Experimentally, SrTiO3 (Pm-3m) has a volume of 11.85 Å³/atom (diffraction). We ran CHGNet 0.3.0 (machine-learned potential) on strontium titanate (SrTiO3) (space group No. 160) and found that its volume is 12.4 Å³/atom.
We ran DFT-PBEsol on AsBaPPd2 (space group No. 123) (+3% isotropic strain within the (001) plane) and found that its volume is 21.4 Å³/atom.
As measured, unstrained TiN (Fm-3m) has a volume of 9.51 Å³/atom (diffraction). When δ-titanium nitride (+1.5% isotropic strain within the (001) plane) is calculated with MEAM (force field), the volume is 9.8 Å³/atom.
We ran DFT-PBEsol on GaInO6Zn3 (space group No. 160) (uniaxial [1-100] strain of +2.4%) and found that its hole mass (harmonic mean over directions) is 0.919 m_e, its energy relative to the unstrained cell is 3.018 meV/atom and its uniaxial stress, positive in tension is 3.469 GPa.
We ran MEAM (force field) on MnFeNi2 (space group I-4m2) (-0.75% uniaxial strain along [100]) (remark: not the ground state) and found that its volume is 11.6 Å³/atom.
When Fe2Ni (space group No. 225) is calculated with DFT-PBEsol (remark: without LO-TO splitting), the top optical phonon is 274 cm-1.
When a sheet of GaAsP2 (-0.75% uniaxial strain along a shortest lattice vector) is calculated with DFT-PBE, the transverse strain in the plane is 0.170 %.
We ran HSE06@PBE on W4S7Te (space group Cm) (-0.8% uniaxial strain along [100]) and found that its calculated smallest direct gap is 1.910 eV.